{"compound": "orthorhombic GaBNAs", "space_group": "Amm2", "method": "AK13", "computed bandgap [eV]": 2.2}
{"compound": "chalcopyrite AgGaS2", "space_group": "I-42d", "system": "-0.75% uniaxial strain along [001]", "experimental value": "unstrained AgGaS2 (I-42d): volume = 21.15 Å³/atom (diffraction)", "method": "PET-MAD-S 1.6 (machine-learned potential)", "volume [Å³/atom]": 22}